DFT results

Calculations on Mn2FeCo (Pmm2) with GGA-PBE (remark: doubtful) yield a formation energy from the elements of 0.02 eV/atom.
With GGA-PBEsol, we obtain for GeSc2SeTe3 (Imm2) (-2.25% biaxial strain in the (100) plane) an energy difference ΔE with respect to the unstrained lattice of 13.82 meV per atom and a mean in-plane stress σ∥ (positive = tensile) of -3.797 GPa.
With HSE03, we obtain for the copper zinc tin selenide Cu2ZnSnSe4 (I-42m) a theoretical band gap Eg of 0.43 eV. As measured, Cu2ZnSnSe4 (kesterite, I-4) has a band gap of 1.05 eV (300 K, direct).
With GGA-PBEsol, we obtain for ordered AgInSe1.75S0.25 (R3m) a theoretical band gap Eg of 0.00 eV.
Calculations on the nickel sulfide Ni3S2 (R32) (-2.4% uniaxial strain along [11-20]) with MS2 yield a V/N of 12.9 Å^3/atom. In experiments on unstrained Ni3S2 (R32), the volume is 13.50 Å³/atom (diffraction).
Calculations on Al3B5N8 (Amm2) with PBEsol+D3(BJ) (remark: doubtful) yield a hole effective mass (harmonic mean over directions) of 1.130 mₑ.
Calculations on ordered Sc0.8In0.2N (R-3m) (+3.38% shear strain between [0001] and [1-100]) with SevenNet-0 (machine-learned potential) yield an energy difference ΔE with respect to the unstrained lattice of 3.510 meV per atom and a shear component of the stress tensor of 2.920 GPa.
With DFT-LDA, we obtain for ordered W0.5Mo0.5O3 (Pm) (-2% biaxial strain in the (001) plane) (remark: doubtful) a conduction-band effective mass of 0.46 mₑ.
With rSCAN, we obtain for L10 NiCu (P4/mmm) an average Fermi velocity of 3.279 10⁵ m/s.
With r²SCAN+D3(BJ), we obtain for ScBN2 (R3) a calculated density of 2.985 g/cc, an average distance from each atom to its closest neighbor of 1.609 Å, a unit-cell parameter a of 4.956 Å, a c lattice constant of 19.72 Å and an average nearest-neighbor distance at the 3-coordinate Sc site of 2.044 Å.
With DFT-LDA, we obtain for Fe4P (Pm-3m) a calculated density of 6.610 g/cc, an average distance from each atom to its closest neighbor of 2.165 Å, a unit-cell parameter a of 3.998 Å and an average nearest-neighbor distance at the 6-coordinate P site of 1.999 Å. Measurements on Fe4P (amorphous) find a density of 7.1 g/cm³.
With GGA-PBEsol, we obtain for ordered MnGa0.5Al0.5Ge (P4mm) (-2.4% biaxial strain in the (110) plane, other dimensions held) a magnetic moment per atom of 0.54 μ_B/atom.
Calculations on HfGeSi2O8 (C2/m) with GGA-PBEsol yield a conduction-band effective mass of 0.40 mₑ.
Calculations on LiAsF6 (R-3) (+1.12% shear strain between [11-20] and [1-100]) with GGA-PBEsol yield a static dielectric constant ε0 of 5.7.
Calculations on HfGeO4 (P-4m2) with MACE-MPA-0 (machine-learned potential) yield a lowest optical-branch frequency at the BZ center (negative for an imaginary mode) of 37.00 cm-1.
Calculations on cubic perovskite RbMnF3 (Pm-3m) (+3% uniaxial strain along [110], other dimensions held) with r2SCAN meta-GGA yield a maximum spin magnetic moment on a single atom of 4.558 μ_B.
Calculations on TiCo2Be (Fm-3m) with GGA-PBE yield an average Fermi velocity of 3.157 10⁵ m/s, a G_Hill of 105.1 GPa, an aggregate Young's modulus Y (VRH) of 266.6 GPa, a stiffness matrix element C11 of 324.1 GPa, a stiffness matrix element C12 of 126.2 GPa and a stiffness matrix element C44 of 109.3 GPa.
Calculations on ordered Mg0.5Zn0.5O (Cm) (-1.2% uniaxial strain along [010]) with r2SCAN meta-GGA (remark: doubtful) yield a hole effective mass (harmonic mean over directions) of 0.995 mₑ.
With GGA-PBEsol, we obtain for the strontium scandium hafnium oxide SrSc2HfO6 (Imm2) (-1.5% biaxial strain in the (001) plane) a V/N of 12.3 Å^3/atom.
Calculations on ordered Cd0.5Zn0.5S (R3m) with PBE+U yield a V/N of 23.2 Å^3/atom.
With GGA-PBE, we obtain for ordered In0.6Al0.4As0.4Sb0.6 (Imm2) (-2.25% biaxial strain in the (001) plane, other dimensions held) an energy difference ΔE with respect to the unstrained lattice of 10.78 meV per atom and a mean in-plane stress σ∥ (positive = tensile) of -2.612 GPa.
With GFN1-xTB (tight binding), we obtain for BN (Fmm2) (-2% uniaxial strain along [010]) (remark: doubtful) a hole effective mass (harmonic mean over directions) of 1.368 mₑ.
With GGA-PBE, we obtain for GeZrO4 (P21/m) (+1% uniaxial strain along [010]) (remark: doubtful) a hole effective mass (harmonic mean over directions) of 2.952 mₑ.
With DFT-LDA, we obtain for NaCrSe2 (R-3m) (+2% biaxial strain in the (0001) plane) a magnetic moment per atom of 0.75 μ_B/atom. Experiment gives unstrained NaCrSe2 (R-3m) a saturation moment per atom of 0.75 μB (single crystal, in a saturating field, 2 K, SQUID magnetometry).
With rigid-ion Morse (force field), we obtain for Sr2CaTi3O9 (Cmmm) (+2% uniaxial strain along [010]) a V/N of 12.0 Å^3/atom.
With GW (G0W0 from PBEsol), we obtain for Li3N (P6/mmm) (-1% biaxial strain in the (0001) plane) a theoretical band gap Eg of 1.90 eV. Measurements on unstrained Li3N (P6/mmm) find a band gap of 2.2 eV (300 K).
With r2SCAN meta-GGA, we obtain for the erbium titanium carbide ErTiC4 (Pmmm) (on the lattice of ErHfC4) a magnetic moment per atom of 0.47 μ_B/atom.
Calculations on CrVO3 (R3c) (+1% biaxial strain in the (0001) plane) with GGA-PBEsol yield a magnetic moment per atom of 0.20 μ_B/atom.
Calculations on ordered Cd0.4Zn0.6S0.6Se0.4 (R3m) (+1.5% uniaxial strain along [0001]) with r2SCAN meta-GGA yield a unit-cell parameter a of 4.001 Å, a c lattice constant of 50.35 Å, a calculated density of 4.818 g/cc, an average distance from each atom to its closest neighbor of 2.399 Å, a minimum first-shell coordination distance d_min of Cd of 2.521 Å and a maximum first-shell bond length around cadmium of 2.659 Å.
With GGA-PBE, we obtain for Pb2SnTiO6 (R3m) (+1.6% uniaxial strain along [0001]) a hole effective mass (harmonic mean over directions) of 0.961 mₑ, an energy difference ΔE with respect to the unstrained lattice of 1.664 meV per atom and a σ (uniaxial, tension positive) of 2.651 GPa.
With optB88-vdW, we obtain for Ni2InAl3 (Fmm2) an electronic density of states near the Fermi level (within about 0.2 eV) of 0.437 states/eV per atom.
With WC, we obtain for ordered Ge0.5Sn0.5O2 (Cmmm) (remark: doubtful: it includes the strain energy of another functional's geometry) a formation energy from the elements of -1.67 eV/atom.